At the PBEsol level, the calcium titanium nitride Ca₄TiN₄ [P1̄] (-3% uniaxial strain along [001]) shows an electron band mass of 0.52 m_0. At the PBEsol level, In₂Ga₂PAs₃ [Cc] (P1 order with 58% unlike pairs) shows an E_f of -0.24 eV/atom. At the PBEsol level, Ag2NiGeSe4 [I-4] (no spin) shows a calculated E_gap of 0.00 eV. According to SevenNet-0 (machine-learned potential), the hafnium titanium niobium silicide HfTiNb₂Si₈ [P2] has a lowest zone-centre optic mode frequency (negative when imaginary) of 81.84 1/cm. In experiments on unstrained Ta2Co (I4/mcm), the volume is 15.49 Å³/atom (diffraction). According to EAM (force field), Ta2Co [I4/mcm] (+1.6% uniaxial strain along [001]) has a volume of 15.8 A^3/atom. At the HISS+SOC level, the Ba-Zn-In compound BaZnIn₆ [P4/mmm] shows a N(E) within ~0.2 eV of EF of 0.225 states/eV per atom. According to PBEsol, the barium titanium sulfide BaTiS₃ [P3m1] has a C13 of 48.16 GPa, a C33 of 89.70 GPa, a C44 of 35.24 GPa, a polycrystalline Poisson's ratio ν (Hill average) of 0.341, a speed of sound (longitudinal, polycrystalline) of 4.893 km/s and an aggregate shear-wave velocity VS of 2.402 km/s. At the r2SCAN level, NaBiCl6 [R-3m] shows a volume of 33.4 A^3/atom. At the r2SCAN level, the Rh-Pt-Al compound Rh₃PtAl₄ [Pmmm] shows a N(E) within ~0.2 eV of EF of 0.250 states/eV per atom. At the HISS level, the gadolinium cobalt lead silicide GdCoPbSi₂ [Ama2] shows a magnetization M of 1.40 Bohr magnetons per atom. At the r2SCAN level, the Au-Al-Ga compound Au₄AlGa [Pmc2₁] shows a N(E) within ~0.4 eV of EF of 0.216 states/eV per atom. At the PET-OMat-S (machine-learned potential) level, CoPt5Si3 [I-4m2] shows an E_f of -0.66 eV/atom. According to r2SCAN, the nickel phosphide Ni₃P₂ [P4̄m2] (+1% uniaxial strain along [100]) has a volume of 12.1 A^3/atom. At the r2SCAN level, the Hf-Pt-Al compound HfPt₆Al [Amm2] shows an E_f of -0.94 eV/atom. According to SOGGA, CN₂OS₂ [P2₁2₁2₁] (remark: doubtful: it includes the strain energy of another functional's geometry) has an E_f of 0.16 eV/atom. At the HSE06 level, CuC₂N₃ [Pnma] (-1% biaxial strain in the (001) plane) (remark: doubtful: it relaxed to a cell whose proportions differ from the given one's by over 8%) shows a calculated E_gap of 4.67 eV.